Calculated properties

When α-Sr2CrO4 (I4/mmm) (element: O) is calculated with r2SCAN+U, the formation energy of a surface O vacancy is 2.58 eV.

When Ni$_{3}$Rh intermetallic (Pm-3m) is calculated with r2SCAN, the mass density is 10.03 g/cm³, the E$_{coh}$ per atom is 4.83 eV/atom and the electronic density of states at the Fermi level N(E$_{F}$) is 1.116 per eV per atom.

We ran r2SCAN on ZrAu (P4/mmm) and found that its mean atomic volume is 20.1 Å³ per atom.

We ran G0W0 from r2SCAN (with r2SCAN's spin-orbit coupling added) on F2 La2 O4 Te1 Y2 (I4/mmm) and found that its calculated smallest direct gap from G0W0 with spin-orbit coupling is 3.54 eV and its calculated offset of the smallest direct gap above the band gap in G0W0 with SOC is 0.07 eV.

We ran the study of doping limits (r2SCAN, against HSE06's band edges) on ordered PbHf$_{0.25}$Ti$_{0.75}$O$_{3}$ (I4mm) and found that its E$_{F}$ − E$_{V}$ at the p-type doping limit is 0.59 eV and its n-type Fermi-level pinning position below the conduction band edge is 0.89 eV.

We ran HSE06 on B6 Ce1 In5 O18 (P-3) and found that its calculated energy gap is 2.63 eV.

We ran a learned potential, on slabs that it relaxed and DFT didn't on TiIrGe (F-43m) and found that its average surface energy of the equilibrium crystal shape from slabs relaxed with a machine-learned potential rather than DFT is 1.81 J m⁻², its fractional contribution of the dominant facet family to the Wulff surface area, using MLFF-relaxed rather than DFT-relaxed slabs is 59 %, its Wulff shape flatness (MLIP-relaxed slabs, no DFT relaxation) is 1, its elongation of the equilibrium crystal shape from slabs relaxed with a machine-learned potential rather than DFT is 1 and its ECS sphericity from MLFF-relaxed slabs without DFT relaxation is 0.97.

When Be2 Ga5 P5 Se2 (R3m) is calculated with HSE06, the mean atomic volume is 19.6 Å³ per atom.

We ran HSE06 on Ca6 Ge1 O8 (Fm-3m) and found that its total magnetic moment per atom is 0.00 μ_B/atom.

When Ca2 Hf1 Mg1 O8 Sc2 (P2$_{1}$/c) is calculated with HSEsol, the calculated E$_{g}$ (direct) is 5.34 eV, the mass density is 5.22 g/cm³ and the formation energy with respect to competing phases is 33 meV/atom.

When As1 Ge1 O6 Tl1 (P2/m) is calculated with HSE06, the calculated energy gap is 2.39 eV.

We ran r2SCAN on Zr$_{7}$MnPt$_{8}$Sn$_{8}$ intermetallic (F-43m) and found that its mass density is 10.30 g/cm³, its formation energy with respect to competing phases is 37 meV/atom, its E$_{coh}$ per atom is 5.79 eV/atom and its electronic density of states at the Fermi level N(E$_{F}$) is 0.23 per eV per atom.

We ran r2SCAN+rVV10 on the (1 0 2) face of cesium sodium arsenide CsNa$_{2}$As (Pmmn) and found that its surface formation energy is 0.38 J m⁻².

When Mg4 O16 S3 Se1 (P-4m2) is calculated with a hybrid's calculation of manganese's light (HSE06 ΔSCF on r2SCAN+U's structure, scaled to measurement), the Mn²⁺ photoluminescence (PL) energy is 2.57 eV.

We ran r2SCAN+rVV10 on ordered In$_{0.25}$Al$_{0.75}$Sb (Pmn2$_{1}$) and found that its mean atomic volume is 30.4 Å³ per atom.

When the gadolinium indium sulfide Gd$_{3}$InS$_{6}$ (Pnnm) is calculated with HSE06, the calculated E$_{g}$ (direct) is 1.83 eV.

When PdPt3Sn4S4 (Pca21) is calculated with r2SCAN+rVV10, the bulk modulus B is 126 GPa.

We ran r2SCAN on the calcium yttrium thorium antimonide Ca$_{2}$YTh$_{3}$Sb$_{6}$ (C2/m) and found that its mass density is 6.86 g/cm³, its formation energy with respect to competing phases is 2 meV/atom, its E$_{coh}$ per atom is 4.69 eV/atom and its electronic density of states at the Fermi level N(E$_{F}$) is 0.24 per eV per atom.

When the (0001) face of nickel germanide Ni$_{2}$Ge (P6$_{3}$/mmc) is calculated with r2SCAN (remark: on (0001), with the saddle 0.64 eV below the gas), the kinetic barrier to dissociative adsorption of H$_{2}$S gas with the r2SCAN meta-GGA is 0.00 eV.

When ordered Mg$_{0.5}$Hg$_{0.5}$In$_{2}$Se$_{4}$ (R3m) is calculated with r2SCAN+rVV10, the total magnetic moment per atom is 0.00 μ_B/atom.

When MgNi2Si2 (I4/mmm) is calculated with r2SCAN, the mass density is 4.75 g/cm³, the formation energy with respect to competing phases is 52 meV/atom, the E$_{coh}$ per atom is 4.47 eV/atom and the electronic density of states at the Fermi level N(E$_{F}$) is 0.47 per eV per atom.

We ran r2SCAN+rVV10 on Ge3Te2Se (P-3m1) and found that its E$_{f}$ is -0.06 eV/atom.

When the (11-20) face of C2 Mo2 O2 W1 (R-3m) is calculated with r2SCAN, the vacuum work function is 4.71 eV.

When the (21-31) face of scandium chromium oxide Sc$_{3}$CrO$_{6}$ (R-3) is calculated with r2SCAN, the molecular H$_{2}$ adsorption energy (DFT, r2SCAN) is -0.16 eV.

When the barium tungsten oxide Ba$_{3}$W$_{2}$O$_{9}$ (R-3c) (ion: Cu, by: interstitial, directions: 1) is calculated with r2SCAN (on a learned potential's structures, which DFT didn't relax again where its forces were small, with any size correction from that potential's own relaxations), the copper interstitial migration energy along the most favorable pathway is 0.73 eV.

We ran r2SCAN on Be31InAsTe31 (Cm) and found that its mean atomic volume is 22.9 Å³ per atom.

We ran r2SCAN on BiCuI4 (P4122) and found that its E$_{f}$ is -0.39 eV/atom.

We ran r2SCAN on Mg$_{2}$Ti$_{3}$Pd$_{17}$Au$_{6}$ intermetallic (R-3m) and found that its modulus of elasticity in shear is 58 GPa and its modulus of elasticity is 156 GPa.

When the (1 0 0) face of Hf2 N2 Po1 (P2$_{1}$/c) is calculated with r2SCAN, the surface formation energy is 0.49 J m⁻².

We ran r2SCAN on the strontium palladium arsenide SrPd$_{2}$As$_{2}$ (I4/mmm) and found that its mean atomic volume is 19.9 Å³ per atom.

We ran r2SCAN+rVV10 on ordered GeSe$_{0.5}$S$_{1.5}$ (P4$_{2}$/nmc) and found that its total magnetic moment per atom is 0.00 μ_B/atom.

When ZnGeN2 (I-42d) is calculated with DD-RSH-CAM with spin-orbit coupling, the calculated energy gap is 3.41 eV. Measurements on ZnGeN2 (Pna21) find a band gap of 3.4 eV (vapor-liquid-solid grown, photoluminescence).